First-principles data

| compound | space group | case | functional | theoretical band gap [eV] | measured |
|---|---|---|---|---|---|
| LaIrRh | Imma, no. 74 | - | HSEsol | 0.00 | - |
| MgScNO | P4/mmm | - | HSE06 | 2.02 | - |
| Ga2AlN3 | I-4m2 | at 7.5 GPa | TASK | 3.86 | Ga2AlN3 (alloy, P63mc): band gap 4.09 eV (film, photoluminescence peak) |
| Fe2Ni2Tl | R-3m, no. 166 | - | LDA | 0.00 | - |
| Mo5As2P3 | P-6m2 | on the lattice of Ta5As2P3 | r2SCAN+SOC | 0.00 | - |
| HfReSi | P-62m | on the lattice of TaReSi | HSE06 | 0.00 | - |
| K4Ba4AsP3 | P-43m, no. 215 | - | PBEsol | 1.02 | - |
| PtCoO2 | R-3m | +3% biaxial strain in the (10-10) plane | HSE06 | 0.00 | unstrained PtCoO2 (delafossite 3R, R-3m): band gap 0 eV (metallic, no gap) |